[r²SCAN] Ag4Cu4Ge (I4/mmm, #139): volumetric mass density = 9.487 g/cc, average distance from each atom to its closest neighbor = 2.617 Å, unit-cell parameter a = 8.237 Å, cell length c = 3.913 Å, average distance between Cu and its 12 nearest neighbours = 2.718 Å, average distance between Ag and its 12 nearest neighbours = 2.776 Å
[MS2] W3Ru5 (P-6m2): DOS within ~0.2 eV of EF = 0.881 states/eV per atom
[EV93] InCd2PN4 (Pmn2_1, #31): hole effective mass (harmonic mean over directions) = 1.130 m₀
[GGA-PBEsol] Ra2LaPO6 (Fm-3m): Voigt–Reuss–Hill shear modulus = 72.86 GPa, E_VRH = 187.8 GPa, νH = 0.289, longitudinal wave velocity of the polycrystalline aggregate = 5.388 km/s, speed of sound (shear waves, polycrystal) = 2.936 km/s
[GGA-PBEsol] TiPtCuAl (F-43m) (remark: doubtful): intrinsic resistivity at 300 K = 152.0 uOhm cm
[r²SCAN] Al4CuRu3 (P4/mmm, #123): DOS within ~0.2 eV of EF = 0.329 states/eV per atom
[GGA-PBEsol] VTaN2 (Cmc2_1, #36): enthalpy of formation = -1.33 eV atom⁻¹
[PBEsol+U] ordered ZnGe0.5Si0.5N2 (I-4, #82): calculated electronic band gap = 2.79 eV
[r²SCAN] In2CdGeN4 (I-42m, #121): CBM effective mass = 0.06 m₀
[MACE-MPA-0 (machine-learned potential)] MgCaSe2 (P4/mmm, #123): Voigt–Reuss–Hill shear modulus = 33.96 GPa, E_VRH = 84.08 GPa, C11 = 99.18 GPa, C12 = 33.21 GPa, C13 = 28.12 GPa, C33 = 103.8 GPa
[GGA-PBEsol] YSbO2F2 (P-4m2, #115): enthalpy of formation = -2.76 eV atom⁻¹
[HSE06] Pt2VNb (P4/mmm, #123): calculated electronic band gap = 0.00 eV
[BEEF-vdW] YPdCdGe2 (I-4m2): DOS within ~0.2 eV of EF = 0.252 states/eV per atom
[rigid-ion Morse (force field)] ordered BaZr0.5Ti0.5O3 (Fm-3m, #225): average volume per atom = 13.7 Å³ per atom
[PET-OMAD-S+D3(BJ) (machine-learned potential)] ordered Mg0.4Hg0.6Se0.6Te0.4 (R3m, #160), (0001) biaxial strain, ε = +3%: average volume per atom = 30.0 Å³ per atom
[GGA-PBEsol] AgAuCaBa (F-43m, #216): C44 = 9.32 GPa, unscreened plasma energy averaged over polarisation directions = 4.459 eV, directionally averaged resistivity–mean free path product = 14.11 10⁻¹⁶ Ω m², νH = 0.371, longitudinal wave velocity of the polycrystalline aggregate = 2.734 km/s, speed of sound (shear waves, polycrystal) = 1.238 km/s
[HSE06] Li2AgPS4 (I-42m, #121), strained +6.75% in shear between [100] and [001]: average distance from each atom to its closest neighbor = 2.202 Å, shortest Ag–X distance (X in the first shell) = 2.604 Å, first-shell Ag bond distance (max.) = 2.630 Å
[LDA+U] MnCaF6 (R-3m, #166), lattice fixed to that of SrMnF6: highest spin magnetic moment among all atomic sites = 2.885 μB
[GGA-PBEsol] ordered In0.75Al0.25As0.5Sb0.5 (P3m1, #156), under uniaxial strain of -1% in the [0001] direction: average volume per atom = 29.7 Å³ per atom
[r²SCAN+D4] orthorhombic LaGaO3 (Pnma): total (electronic + ionic) dielectric constant = 26.3 [measured: static permittivity 25 (distorted perovskite)]
[r²SCAN] Pb3ZnSe4 (I-42m): volumetric mass density = 5.964 g/cc, average distance from each atom to its closest neighbor = 2.663 Å, unit-cell parameter a = 6.572 Å, cell length c = 12.93 Å, average Pb-site bond length (4 nearest neighbors) = 2.965 Å
[PET-MAD-S 1.6 (machine-learned potential)] SnCuSb2 (Cmmm, #65): bulk elastic modulus = 64 GPa
[HSE06] SrTe (P6_3/mmc, #194), at p = 6 GPa: calculated minimum direct band gap = 2.543 eV [measured: SrTe (Fm-3m) at ambient pressure: smallest direct gap 3.6 eV (optical spectroscopy)]
[GGA-PBEsol] Pt2Ir2Sr4C3N (Fmmm, #69): enthalpy of formation = -0.29 eV atom⁻¹
[r²SCAN] A15 Cr3Ge, (111) biaxial strain, ε = -4.5%: calculated electronic band gap = 0.00 eV [measured: unstrained Cr3Ge (A15, Pm-3n): band gap 0 eV (a metal, no gap)]
[optB86b-vdW] VAlGaInAs4 (Pm, #6), under uniaxial strain of +2.4% in the [100] direction: magnetic moment = 0.25 μ_B/atom
[GGA-PBEsol] Na2LiBrI2 (Cmcm): Debye temperature from elastic wave velocities = 187.1 K
[GGA-PBEsol] GaBN2 (P-4m2, #115): average volume per atom = 8.4 Å³ per atom
[r²SCAN+SOC] Ru6Ti2B (Fm-3m, #225): enthalpy of formation = -0.33 eV atom⁻¹
[LDA] Ti3MoGa2 (P4/mmm) (remark: doubtful: it includes the strain energy of another functional's geometry): enthalpy of formation = -0.45 eV atom⁻¹
[DD-r²SCANH] CuPbAsO4 (P-1), +1.5% biaxial strain in the (001) plane: calculated electronic band gap = 4.05 eV
[GGA-PBEsol] V2Se3Te (P-6m2), on the lattice of Mo2Se3Te: DOS within ~0.4 eV of EF = 0.481 states/eV per atom, spin polarisation near the Fermi level = -27.56 %, highest spin magnetic moment among all atomic sites = 1.265 μB